DFT results

Compound, Symmetry, System, Method, Result, expt.
Ga3AsSb2, "P3m1, no. 156", "sulfur-for-antimony substitution (site 1 of 2), +3% biaxial strain in the (0001) plane (cubic {111}), 1 in 8 substituted", DFT (LDA), lattice constant a 4.308 Å; lattice constant c 9.936 Å; mean distance from the doped site to its 4 nearest neighbours 2.510 Å; change in volume per atom -1.609 %, -
ZrMoS4, "Pmma, no. 51", -, PBE+D3(BJ), lattice constant a 11.82 Å; lattice constant b 3.312 Å; lattice constant c 5.860 Å, -
Mo2V2Se3Te5, Pm, -, PBE+D3(BJ), lattice constant a 6.174 Å; lattice constant b 3.354 Å; lattice constant c 12.64 Å; density 7.413 g/cm³; mean distance to the nearest neighbour 2.612 Å; β of the conventional cell 90.80 °, -
sodium thallide, "Fd-3m, no. 227", -, DFT-PBEsol, lattice constant a 7.479 Å; density 7.219 g/cm³; mean distance to the nearest neighbour 3.239 Å; shortest distance between two atoms 3.239 Å, a = 7.47 Å (NaTl type)
ordered AlAs0.5Sb0.5, "P1, no. 1", -, DFT-PBE, lattice constant a 4.231 Å; lattice constant b 7.319 Å; lattice constant c 11.18 Å, -
Ti3CoPd2Ge3, "Amm2, no. 38", -, DFT-PBE, lattice constant a 3.732 Å; lattice constant b 11.46 Å; lattice constant c 6.384 Å; density 7.703 g/cm³; mean distance to the nearest neighbour 2.495 Å; shortest distance between two atoms 2.371 Å, -
MgSn2O3, C2/m, -, PBE+D3(BJ), lattice constant a 16.32 Å; lattice constant b 5.441 Å; lattice constant c 4.666 Å; density 4.968 g/cm³; mean distance to the nearest neighbour 2.063 Å; β of the conventional cell 91.77 °, -
CaRuO3, Pnma, -, DFT-PBEsol, lattice constant a 5.535 Å; lattice constant b 7.591 Å; lattice constant c 5.277 Å; density 5.665 g/cm³; mean distance to the nearest neighbour 2.037 Å; shortest distance between two atoms 1.974 Å, "a = 5.528, b = 7.663, c = 5.359 Å (powder, X-ray diffraction, on the paper's own axes)"